compound  space group  system  functional  remark  average volume per atom [A^3/atom]  observed
orthorhombic LaGaO₃  Imma, #74  -  DFT (PBEsol)  -  11.7  LaGaO3 (Pnma): volume 11.78 Å³/atom (diffraction)
monoclinic K₄P₃Cl₃  Cm, #8  -  rev-vdW-DF2  doubtful: it relaxed to a cell whose proportions differ from the given one's by over 8%  35.6  -
NbWTe4  P-6m2  +1% uniaxial strain along [1-100]  rev-vdW-DF2  -  26.1  -
hexagonal TaSnS₂  P6₃/mmc, #194  +2% biaxial strain parallel to (0001)  DFT (PBEsol)  -  21.0  unstrained TaSnS2 (P63/mmc): volume 20.49 Å³/atom (diffraction)
CdZnS2  P3m1  +1% biaxial strain in the (0001) plane  WC  -  22.1  -
cubic TaC  F4̄3m, #216  -  DFT (PBEsol)  -  13.8  TaC (Fm-3m): volume 11.04 Å³/atom (diffraction)
hexagonal Mo₃SnTe₈  P6̄m2, #187  -  rev-vdW-DF2  -  26.4  -
hcp Li  P63/mmc  -1% uniaxial strain along [11-20]  PET-MAD-S 1.6 (machine-learned potential)  -  21.1  unstrained Li (P63/mmc): volume 21.34 Å³/atom (78 K, diffraction)
monoclinic NbWN₂Cl₂  Cm, #8  -  PBE+D3(BJ)  -  15.1  -
SnSi4CGe4  R3m  -  MS2  -  20.4  -
Ti4Mo4C5  Cm  -1% biaxial strain in the (010) plane  PET-OMAD-S (machine-learned potential)  -  11.6  -
AgAu2In  F-43m  -  DFT (PBEsol)  -  18.0  -
delta-TaN  Fm-3m  -  PW91  -  10.8  TaN (P6/mmm): volume 11.28 Å³/atom (diffraction)
trigonal ScYAl₂O₆  P3̄m1, #164  -  DFT (PBEsol)  -  11.0  -
perovskite KNiF₃  Pm3̄m, #221  +0.8% biaxial strain parallel to (001)  DFT (PBEsol)  doubtful  12.5  -
monoclinic ordered Cs₂Zn₀.₅Hg₀.₅Cl₄  Pm, #6  -  r2SCAN meta-GGA  -  35.2  -